First-principles data

Formula  Symmetry  System  Functional  Remark  Result  experiment
CoNi₃GeSi₃  Pm, No. 6  -2.4% equibiaxial strain in (001)  MACE-MPA-0 (machine-learned potential)  -  volume 12 Å³ per atom  -
indium aluminum gallium arsenide (In₂AlGaAs₄)  P3m1, No. 156  at p = 6 GPa  HSE06 hybrid DFT  -  calculated band gap 1.2 eV  -
MnCr2O4  F-43m  +2% biaxial strain in the (001) plane, other dimensions held  r2SCAN meta-GGA  -  net moment 0.9 μB per atom  unstrained MnCr2O4 (spinel, Fd-3m): saturation moment per atom = 0.171 μB (net moment below Curie temperature, conical spiral structure)
TaNbFe₄In₂ intermetallic  R-3m, No. 166  -1.2% equibiaxial strain in (0001)  DFT (PBE)  doubtful  density of states within about 0.2 eV of the Fermi level 0.190 states/eV per atom  -
rubidium ruthenium sulfide (Rb₄RuS₄)  P-43m, No. 215  -  DFT (PBEsol)  doubtful: the gap is so narrow that the bands may be inverted  mean electron mass 1.03 electron masses  -
WTi3CN3  P3m1  +1% uniaxial strain along [11-20]  GFN1-xTB (tight binding)  -  volume 10 Å³ per atom  -
gamma-MoC  -  -  DFT-LDA  without LO-TO splitting  top optical phonon 624 cm⁻¹  -
magnesium cadmium zinc telluride (MgCd₃ZnTe₅)  Cm, No. 8  +1% equibiaxial strain in (001)  r2SCAN meta-GGA  -  longest distance from Mg to its first shell of neighbours 2.808 Å; strain normal to the (001) plane -1.100 %  -
cubic TiC  -  -  DFT (PBEsol)  -  density of states within about 0.2 eV of the Fermi level 0.150 states/eV per atom; mean Fermi velocity 5.643 10⁵ m/s; shear modulus (Hill average) 188.0 GPa; Young's modulus (Hill average) 456.8 GPa; elastic constant C11 555.7 GPa; elastic constant C12 122.2 GPa  shear modulus = 186 GPa (single crystal, 298 K), Young's modulus = 470 GPa (fcc), C11 = 500 GPa (cubic, single crystal, 298 K), C12 = 113 GPa (NaCl structure)
Ag5In4Sn  Cm  +1% biaxial strain in the (010) plane  PET-MAD-S 1.6 (machine-learned potential)  -  energy relative to the unstrained cell 0.822 meV/atom; mean in-plane stress, positive in tension 0.597 GPa  -
BaSrFeBiO₆  F-43m, No. 216  -  WC  -  largest spin moment on one atom 2.476 μB  -
gadolinium copper antimonide (GdCuSb₂)  P4/nmm, No. 129  -1.5% equibiaxial strain in (100)  CHGNet 0.3.0 (machine-learned potential)  -  energy relative to the unstrained cell 2.012 meV/atom; mean in-plane stress, positive in tension -0.928 GPa  -
CuBiSeCl₂  Cmcm, No. 63  +2.4% equibiaxial strain in (001)  r2SCAN+D3(BJ)  -  longest distance from Cl to its first shell of neighbours 2.922 Å; strain normal to the (001) plane -1.436 %  -
scandium iron oxide (ScFeO₃)  R3c, No. 161  -  DFT (PBEsol)  -  lattice constant a 5.053 Å; lattice constant c 13.27 Å; density 5.054 g/cm³; mean distance to the nearest neighbour 1.936 Å  a = 5.197, c = 13.936 Å (powder)
RuFe₂Pd intermetallic  P4/mmm, No. 123  at p = 6 GPa  DFT (PBEsol)  doubtful  lattice constant a 2.989 Å; lattice constant c 5.636 Å; density 10.52 g/cm³; mean distance to the nearest neighbour 2.528 Å; shortest distance from Pd to its first shell of neighbours 2.566 Å; longest distance from Pd to its first shell of neighbours 2.989 Å  -
indium gallium oxide (InGaO₃)  R32, No. 155  +2% equibiaxial strain in (0001)  HSE06@PBE  -  calculated band gap 2.9 eV  unstrained InGaO3 (β-Ga2O3 type, C2/m): band gap = 3.3 eV (approximate)